DFT results

DFT (PBEsol) run on TiMo3N4 (P-6m2), antimony at the molybdenum position (SbMo) (site 2 of 2), 1/12 substitution finished: lattice parameter along the a axis = 2.845 angstrom, c = 11.38 angstrom, average bond length at the dopant site (6 nearest neighbors) = 2.371 angstrom, ΔV_atom/V_atom = 2.674 %
DFT (PBE) run on ScAl3O6 (R3) finished: lattice parameter along the a axis = 4.959 angstrom, c = 13.36 angstrom
r2SCAN meta-GGA run on AlSc2N3 (I4/mmm) finished: lattice parameter along the a axis = 3.119 angstrom, c = 13.01 angstrom, density ρ = 4.169 g cm⁻³, mean distance to the closest neighbouring atom = 2.087 angstrom, minimum interatomic distance = 2.062 angstrom
DFT (PBE) run on InSb finished: lattice parameter along the a axis = 6.637 angstrom; vs observed: a = 6.49 Å (zincblende, 298 K)
DFT (PBEsol) run on In2CS (P3m1) finished: lattice parameter along the a axis = 3.783 angstrom, c = 6.607 angstrom, density ρ = 5.550 g cm⁻³, mean distance to the closest neighbouring atom = 2.266 angstrom, minimum interatomic distance = 2.148 angstrom
DFT (PBEsol) run on ZnTi4As4Se (I4/mmm) finished: lattice parameter along the a axis = 8.738 angstrom, c = 5.072 angstrom, density ρ = 5.450 g cm⁻³, mean distance to the closest neighbouring atom = 2.500 angstrom, minimum interatomic distance = 2.495 angstrom
PBE+D3(BJ) run on Td-TaIrTe4 finished: lattice parameter along the a axis = 3.762 angstrom, lattice parameter b = 12.45 angstrom, c = 12.94 angstrom, density ρ = 9.682 g cm⁻³, mean distance to the closest neighbouring atom = 2.700 angstrom, average interlayer spacing = 6.470 angstrom; vs observed: a = 3.77 Å (layered orthorhombic Pmn2_1, on the paper's own axes)
DFT (PBEsol) run on rock-salt GdSb, bismuth at the antimony position (BiSb), 1/16 substitution finished: lattice parameter along the a axis = 6.180 angstrom, average bond length at the dopant site (6 nearest neighbors) = 3.118 angstrom, ΔV_atom/V_atom = 0.381 %
PBE+D3(BJ) run on Zr2TiS3Se3 (P3m1), scandium at the zirconium position (ScZr) (site 2 of 2), 1/8 substitution finished: lattice parameter along the a axis = 3.610 angstrom, c = 17.30 angstrom, average bond length at the dopant site (6 nearest neighbors) = 2.603 angstrom, ΔV_atom/V_atom = -1.115 %
rev-vdW-DF2 run on B2CSe (R3m) finished: lattice parameter along the a axis = 2.969 angstrom, c = 17.66 angstrom, density ρ = 4.162 g cm⁻³, mean distance to the closest neighbouring atom = 1.743 angstrom, average interlayer spacing = 5.887 angstrom
rev-vdW-DF2 run on CrPtSe4 (P-3m1) finished: lattice parameter along the a axis = 3.675 angstrom, c = 10.52 angstrom
DFT (PBEsol) run on NaHgH3 (Pm-3m) finished: lattice parameter along the a axis = 3.935 angstrom, density ρ = 6.174 g cm⁻³, mean distance to the closest neighbouring atom = 2.131 angstrom, average distance d_avg from Hg to the 6 nearest atoms = 1.968 angstrom